First-principles data

r2SCAN+D3(BJ) run on Al2GaSe3 (C2/m) finished: cell volume per atom = 25 Å³ per atom
SevenNet-l3i5+D3(BJ) (machine-learned potential) run on GaB4As3PSb (P1) finished: cell volume per atom = 15 Å³ per atom
PBEsol run on Rh8Ge (I4/mmm) finished: cell volume per atom = 14 Å³ per atom
PBEsol run on LiSc2BiO6 (R3), -1.5% biaxial strain in the (0001) plane finished: cell volume per atom = 12 Å³ per atom
r2SCAN+D3(BJ) run on TaBiSe4 (C2/m) finished: cell volume per atom = 27 Å³ per atom
r2SCAN run on Zr2MnZn (P4/mmm), at 7.5 GPa finished: cell volume per atom = 16 Å³ per atom
r2SCAN run on CoPt3Ni2Si3 (Imm2), +1% uniaxial strain along [001] finished: cell volume per atom = 13 Å³ per atom
SevenNet-0 (machine-learned potential) run on ordered PbS0.2Se0.8 (Immm) finished: cell volume per atom = 29 Å³ per atom
MACE-MPA-0 (machine-learned potential) run on YNbO4 (I41/amd) finished: cell volume per atom = 15 Å³ per atom [measured: YNbO4 (C2/c): volume 12.22 Å³/atom (diffraction)]
PET-OMat-S (machine-learned potential) run on HgPb4STe4 (I4mm) finished: cell volume per atom = 33 Å³ per atom
PBEsol run on Al5Mn3 (Cmmm), (001) in-plane biaxial strain of -0.75% finished: cell volume per atom = 13 Å³ per atom
r2SCAN run on Y4Co2Sn5 (C2/m), +1% biaxial strain in the (010) plane finished: cell volume per atom = 23 Å³ per atom
optB88-vdW run on CdI2 (R-3m) finished: cell volume per atom = 38 Å³ per atom [measured: CdI2 (P3m1): volume 35.45 Å³/atom (diffraction)]
PBEsol run on Rh6Mo7 (R-3m) finished: cell volume per atom = 15 Å³ per atom
PBEsol run on Al2ScN3 (Amm2) finished: cell volume per atom = 11 Å³ per atom
MS1 run on MnBa2B2O6 (C2/m), spin-paired calculation (remark: doubtful: the cell isn't fully relaxed) finished: cell volume per atom = 12 Å³ per atom
r2SCAN run on ordered Cr2Al0.5Ga0.5 (Cmmm) finished: cell volume per atom = 12 Å³ per atom
PET-OMAD-S (machine-learned potential) run on BaNiSe3 (P63/mmc) finished: cell volume per atom = 23 Å³ per atom
r2SCAN run on Al3S4 (C2/m) finished: cell volume per atom = 18 Å³ per atom
PBEsol run on Sc4Ru3Pd (Cmmm) finished: cell volume per atom = 16 Å³ per atom
WC run on wurtzite InN (P63mc) finished: cell volume per atom = 15 Å³ per atom [measured: volume 15.39 Å³/atom (diffraction)]
rev-vdW-DF2 run on Sn2InAu3 (P4mm) finished: cell volume per atom = 22 Å³ per atom
HSE06+D3 run on C6H6BIO2 (P-1), pressurized to 1 GPa finished: cell volume per atom = 11 Å³ per atom [measured: C6H6BIO2 (P-1) at ambient pressure: volume 12.37 Å³/atom (193 K, diffraction)]
r2SCAN run on TaAg3SSe3 (R3m), (11-20) in-plane biaxial strain of -2% finished: cell volume per atom = 29 Å³ per atom
PBEsol run on AuFeY2 (P4/mmm), (001) in-plane biaxial strain of -1.5% finished: cell volume per atom = 20 Å³ per atom
PET-MAD-S 1.6 (machine-learned potential) run on B19 MoRh (Pmma), +2.4% uniaxial strain along [100] finished: cell volume per atom = 15 Å³ per atom
r2SCAN run on Ba2TaNbO6 (P4/mmm) finished: cell volume per atom = 14 Å³ per atom
r2SCAN run on Cu2Ni5Ti (I4/mmm), (001) in-plane biaxial strain of +0.8% finished: cell volume per atom = 11 Å³ per atom
PET-OMat-S (machine-learned potential) run on LuNaSe2 (R-3m) finished: cell volume per atom = 25 Å³ per atom
HSE06+D3 run on TeAsI (C2/m) finished: cell volume per atom = 32 Å³ per atom
MACE-MPA-0 (machine-learned potential) run on Pd9Mn7 (I4/mmm) (remark: doubtful: it relaxed to a cell whose proportions differ from the given one's by over 8%) finished: cell volume per atom = 15 Å³ per atom
PET-OMAD-S (machine-learned potential) run on Au2Nb3 (I4/mmm), (001) in-plane biaxial strain of -0.5% finished: cell volume per atom = 17 Å³ per atom [measured: unstrained Au2Nb3 (I4/mmm): volume 17.34 Å³/atom (diffraction)]